Calculated properties

When Al3Cu4W in I4/mmm is calculated with hybrid DFT (HSE06), the lowest optical phonon at the zone centre (negative if imaginary) is 117.2 cm⁻¹.

When H2AlCl5 in P1 is calculated with DFT (LDA), the lowest optical phonon at the zone centre (negative if imaginary) is 58.27 cm⁻¹.

We ran DFT (r2SCAN) on TiBi2SrO6 in R3 (at 4 GPa) (remark: without LO-TO splitting) and found that its highest zone-center phonon is 654 cm⁻¹.

When ordered AlP0.25As0.75 in R3m is calculated with DFT (LDA), the calculated smallest direct gap is 2.093 eV.

We ran DFT (r2SCAN) on alumina (Al2O3) in R3m (+3% biaxial strain in the (0001) plane) and found that its strain normal to the (0001) plane is -1.548 %.

We ran AM05 on Pt2MgSi2 in C2/m and found that its density of states within about 0.2 eV of the Fermi level is 0.274 states/eV per atom.

When CuMg4Si in I422 is calculated with DFT (PBEsol), the bulk modulus is 60 GPa.

We ran DFT (PBEsol) on In2NAs in R3m (remark: without LO-TO splitting) and found that its highest zone-center phonon is 475 cm⁻¹.

When IrSi2 in I4/mcm is calculated with DFT (PBEsol) (remark: without LO-TO splitting), the highest zone-center phonon is 467 cm⁻¹.

We ran GW (G0W0@r2SCAN) on ordered MgS0.2Te0.8 in R3m and found that its calculated smallest direct gap is 3.398 eV.

When ordered Ca3Mg0.5Cd1.5In in I4mm is calculated with hybrid DFT (HSE06), the volume is 29.2 Å³ per atom.

When AgCa2LiI6 in R3 is calculated with PBEsol+D3(BJ) (remark: doubtful), the hole mass (harmonic mean over directions) is 1.587 m_e.

We ran MS2 on WTiRu2C4 in Pmm2 (remark: doubtful: it includes the strain energy of another functional's geometry) and found that its formation energy is 0.15 eV per atom.

When TaP in I41md (+1.6% biaxial strain in the (001) plane) is calculated with vdW-DF2, the energy relative to the unstrained cell is 8.492 meV/atom and the mean in-plane stress, positive in tension is 4.908 GPa.

We ran DFT (PBEsol) on YNiIn in P-62m (remark: without LO-TO splitting) and found that its highest zone-center phonon is 205 cm⁻¹.

When ordered In0.6Ga0.4P0.8As0.2 in Imm2 is calculated with SevenNet-0 (machine-learned potential), the bulk modulus is 60 GPa.

We ran DFT (PBEsol) on In4Ga2N5As in P3m1 and found that its elastic constant C33 is 220.6 GPa, its elastic constant C44 is 22.45 GPa, its Poisson's ratio (Hill average) is 0.361, its Vickers hardness (empirical estimate) is 5.451 GPa, its longitudinal speed of sound in a polycrystal is 5.030 km/s and its transverse speed of sound in a polycrystal is 2.347 km/s.

We ran r2SCAN+D3(BJ) on AuO2F6 in P-1 and found that its lattice constant a is 4.982 Å, its lattice constant b is 5.022 Å, its lattice constant c is 5.103 Å, its density is 4.843 g/cm³, its mean distance to the nearest neighbour is 1.736 Å and its shortest distance from O to its first shell of neighbours is 1.135 Å. When it is measured, a = 4.933, b = 4.973, c = 5.006 Å (diffraction, on the paper's own axes).

We ran PET-MAD-S 1.6 (machine-learned potential) on ordered NaLi2P0.5Sb0.5 in Pmm2 and found that its formation energy is -0.65 eV per atom.

We ran PET-OMat-S (machine-learned potential) on Ga4Al2N4SbP in Cm and found that its formation energy is -0.33 eV per atom.

When TaV2C2 in R-3m (on the lattice of HfV2C2) is calculated with DFT (r2SCAN), the density of states within about 0.2 eV of the Fermi level is 0.552 states/eV per atom.

When B4PAsSb2 in Amm2 is calculated with DFT (PBEsol), the calculated smallest direct gap is 0.678 eV.

We ran MACE-MPA-0+D3(BJ) (machine-learned potential) on ordered VI1.25Br0.75 in Cm (remark: not the ground state) and found that its shear modulus (Hill average) is 10.66 GPa, its Young's modulus (Hill average) is 26.65 GPa, its highest zone-centre vibration of the computed cell is 229.2 cm⁻¹, its energy of mixing from VI2 and VBr2 in the P-3m1 structure is 11.77 meV/atom and its Poisson's ratio (Hill average) is 0.250.

We ran DFT (r2SCAN) on AlB2-type HfB2 in P6/mmm (-3% uniaxial strain along [11-20]) and found that its lattice constant a is 3.116 Å, its lattice constant c is 3.508 Å, its density is 11.45 g/cm³, its mean distance to the nearest neighbour is 2.011 Å, its shortest distance from B to its first shell of neighbours is 1.770 Å and its longest distance from B to its first shell of neighbours is 1.815 Å. Experimentally, unstrained HfB2 (C32, P6/mmm) has a density of 11.1 g/cm³ (calculated from X-ray lattice constants). Experimentally, unstrained HfB2 (hexagonal, P6/mmm) has a = 3.142, c = 3.476 Å.

We ran DFT (r2SCAN) on RuW4Ta2 in R-3m and found that its volume is 16.1 Å³ per atom.

We ran optB88-vdW on ordered PbS0.25Se0.5Te0.25 in P2/m (remark: doubtful) and found that its hole mass (harmonic mean over directions) is 0.134 m_e.

When Y4S in R-3m is calculated with DFT (r2SCAN), the lowest optical phonon at the zone centre (negative if imaginary) is 46.13 cm⁻¹.

We ran DFT (PBEsol) on chalcopyrite In0.5Ga0.5P and found that its lowest optical phonon at the zone centre (negative if imaginary) is 75.99 cm⁻¹, its mean lattice thermal conductivity at 300 K is 37.79 W/(m K), its lattice thermal conductivity across the c axis at 300 K is 39.16 W/(m K) and its mean lattice thermal conductivity at 300 K with a single isotope of each element is 38.67 W/(m K).

We ran hybrid DFT (HSE06) on CdLaMg4 in P4/mmm and found that its formation energy is -0.10 eV per atom.

When ZrLa2N3 in P-3m1 is calculated with PET-OMAD-S (machine-learned potential), the formation energy is -1.41 eV per atom.

When RhPtMo6 in Pm-3 is calculated with hybrid DFT (HSE06), the calculated band gap is 0.00 eV.

When Sc2Cu2SO3 in Cm is calculated with hybrid DFT (HSE06) (remark: doubtful: it includes the strain energy of another functional's geometry), the formation energy is -2.20 eV per atom.